| compound | space group | expt. | functional | result |
|---|---|---|---|---|
| CaAs2P | P-1 | - | HSE06 | calculated smallest direct gap 0.29 eV; bandgap calculated with spin–orbit coupling (SOC) 0.29 eV; theoretical density 4.11 g/cm³; decomposition energy (negative if stable) 7 meV atom⁻¹ |
| Ca3Ga2Ge4O14 | C2 | - | HSE06 | calculated smallest direct gap 5.08 eV; bandgap calculated with spin–orbit coupling (SOC) 5.08 eV |
| GaSbO4 | P21/c | - | HSE06 | calculated smallest direct gap 3.10 eV |
| Al4C3 | P63mc | Al4C3 (hexagonal, R-3m): density 2.99 g/cm³ | HSE06 | calculated smallest direct gap 2.56 eV; theoretical density 2.99 g/cm³; decomposition energy (negative if stable) 8 meV atom⁻¹ |
| AlGeSe | R-3m | - | HSE06 | calculated smallest direct gap 1.45 eV |
| wurtz-stannite Ag2CdGeS4 | - | Ag2CdGeS4 (Pna21): band gap 2.32 eV (UV/vis/NIR diffuse reflectance) | HSE06 | calculated smallest direct gap 1.75 eV |
| BaIn2Te4 | Cccm | - | HSE06 | calculated smallest direct gap 1.90 eV; theoretical density 5.37 g/cm³; decomposition energy (negative if stable) -55 meV atom⁻¹ |
| HfSe2S | P21/m | - | HSE06 | calculated smallest direct gap 1.55 eV; bandgap calculated with spin–orbit coupling (SOC) 1.25 eV; theoretical density 6.35 g/cm³; decomposition energy (negative if stable) 2 meV atom⁻¹ |